Measurements on Ag2CO3 (monoclinic, P21/m) find a band gap of 2.36 eV (powder, UV-vis diffuse reflectance).
Task: estimate the PW91 result for monoclinic Ag2CO3 in C2/m.
Answer: theoretical band gap 0.33 eV

Q: What does DFT (PBE) give for tetragonal TiNb3Co4 in P4/mmm (ε_biax = -2% in the (001) plane)?
A: The atomic volume is 14.0 Å^3/atom.